Calculated properties

Task: estimate the SevenNet-0+D3(BJ) (machine-learned potential) result for Sr2CaNBi (P4/mmm).
Answer: V/N 26 A^3/atom

Task: estimate the DFT-PBEsol result for MnLi₃Zn₄ (P4/mmm).
Answer: electronic density of states near the Fermi level (within about 0.2 eV) 0.374 states/eV per atom, spin polarisation near the Fermi level -14.00 %, maximum atom-resolved spin moment 2.682 Bohr magnetons, magneto-crystalline anisotropy energy per atom (positive values indicate an easy axis) 0.056 meV per atom, magnetocrystalline anisotropy constant K (K > 0 for an easy axis) 0.647 MJ/m³ and orbital magnetic moment μ_L of the most magnetic species 0.013 Bohr magnetons

Q: What does DFT-r2SCAN give for ordered In₀.₅Ga₀.₂₅Al₀.₂₅Se (I4̄)?
A: The directionally averaged hole effective mass (harmonic mean) is 0.513 m_e.

Task: estimate the DFT-r2SCAN result for ordered Zr₀.₅Ti₂.₅S₄ (Cmmm) (+3% [001] uniaxial strain).
Answer: V/N 17 A^3/atom

Q: What does PET-OMat-S (machine-learned potential) give for ordered Mg₀.₂₅Cd₀.₇₅TiBi (Amm2)?
A: The minimum optical phonon frequency ω_min at the Γ point (imaginary modes negative) is 37.54 1/cm.

Q: What does MACE-MPA-0 (machine-learned potential) give for CaHfO3 (R-3)?
A: The formation energy from the elements is -3.5 eV/atom.
As measured, CaHfO3 (Pnma) has a formation enthalpy of -433 kcal/mol, or -3.755 eV/atom (298 K).

Q: What does DFT-PBEsol give for CeAu₂Si₂ (I4/mmm)?
A: The net magnetization is 0.1 μB per atom.

Q: What does DFT-PBEsol give for HfZrPtCo (F4̄3m)?
A: The minimum optical phonon frequency ω_min at the Γ point (imaginary modes negative) is 39.90 1/cm.

Q: What does DFT-PBEsol give for dipotassium oxide (Pnma)?
A: The bulk modulus is 26 GPa.

Task: estimate the DFT-HSE06 result for TiV3In2Ge2 (P3m1).
Answer: electronic density of states near the Fermi level (within about 0.2 eV) 0.606 states/eV per atom

Q: What does DFT-PBEsol give for Ba₂PdTe (R3̄m) (remark: without LO-TO splitting)?
A: The highest phonon wavenumber at q = 0 (without LO–TO splitting) is 113 1/cm.

Task: estimate the DFT-r2SCAN result for Cs₂AgAuTe₂ (P6̄m2).
Answer: minimum optical phonon frequency ω_min at the Γ point (imaginary modes negative) 30.83 1/cm

Q: What does DFT-r2SCAN give for Sn₆GeSi₅ (P3m1)?
A: The formation energy from the elements is 0.2 eV/atom.

Task: estimate the DFT-PBEsol result for MnNiZn₆ (I4/mmm) (external pressure of 6 GPa).
Answer: net magnetization 0.0 μB per atom

Task: estimate the DFT-r2SCAN result for LaCuO3 (Pm-3m).
Answer: V/N 11 A^3/atom
When LaCuO3 (P4/mmm) is measured, the volume is 11.59 Å³/atom (diffraction).

Q: What does DFT-r2SCAN give for ordered Cd₀.₂Hg₀.₈Se (I4̄) (-4.5% (001) biaxial strain)?
A: The computed energy gap is 0.0 eV.

Q: What does DFT-r2SCAN give for Sr₃Al₃Si₂SbO₁₄ (P321)?
A: The crystallographic density D_x is 4.218 g/cc, the avg. NN distance r_NN is 1.811 Å, the lattice parameter a is 8.218 Å, the c is 5.020 Å and the average nearest-neighbor distance at the 6-coordinate Sb site is 1.978 Å.

Task: estimate the r²SCAN0 result for C₆Cl₃F₃ (C2/c).
Answer: computed minimum direct energy gap 5.894 eV

Q: What does DD-r²SCANH give for SnBr2 (Pnma)?
A: The computed energy gap is 3.6 eV.
Experimentally, it has a band gap of 3.4 eV.

Task: estimate the DFT-PBEsol result for HfCuPb (Pnma) (+2% biaxial strain in the (100) plane).
Answer: V/N 19 A^3/atom

Task: estimate the DFT (LDA) result for magnesium indium selenide (I4̄).
Answer: formation energy from the elements -0.7 eV/atom

Task: estimate the DFT-HSE06 result for Mg2CuAlS4 (I-42m).
Answer: computed minimum direct energy gap 3.522 eV and directionally averaged hole effective mass (harmonic mean) 1.399 m_e

Q: What does SCAN give for RaMnSeO₆ (P312) (external pressure of 6 GPa)?
A: The net magnetization is 0.3 μB per atom.

Task: estimate the DFT-PBEsol result for zinc aluminum telluride (P4̄2m).
Answer: modulus of rigidity (Hill average) 21.76 GPa, Hill-averaged Young's modulus 54.83 GPa, C11 56.33 GPa, C12 32.74 GPa and C13 27.02 GPa

Q: What does DFT-PBEsol give for In3BSb4 (R-3m) (at 6 GPa)?
A: The V/N is 22 A^3/atom.

Task: estimate the DFT-r2SCAN result for BaCa₂Ag₃O₆ (C2/m) (in the BaSr₂Ag₃O₆ lattice).
Answer: avg. NN distance r_NN 2.219 Å and average nearest-neighbor distance at the 8-coordinate Ca site 2.698 Å

Q: What does vdW-DF3-opt1 give for SrRu2Se6 (P-31m)?
A: The computed energy gap is 0.0 eV.

Task: estimate the r²SCAN+D3(BJ) result for C₃H₉ClSi (P2₁/m) (external pressure of 4 GPa).
Answer: effective mass of electrons 1.11 m_e

Task: estimate the MACE-MPA-0 (machine-learned potential) result for D022 vanadium trialuminide (-1% (110) biaxial strain).
Answer: V/N 14 A^3/atom

Q: What does DFT-PBEsol give for NbPt (R3̄m)?
A: The formation energy from the elements is -0.4 eV/atom.

Task: estimate the SG4 result for Na₂SiS₃ (C2/m) (remark: doubtful).
Answer: directionally averaged hole effective mass (harmonic mean) 1.524 m_e

Task: estimate the DFT-r2SCAN result for W₂Mo₅ (I4/mmm).
Answer: crystallographic density D_x 12.80 g/cc, avg. NN distance r_NN 2.732 Å, lattice parameter a 3.155 Å, c 22.10 Å and average nearest-neighbor distance at the 8-coordinate W site 2.734 Å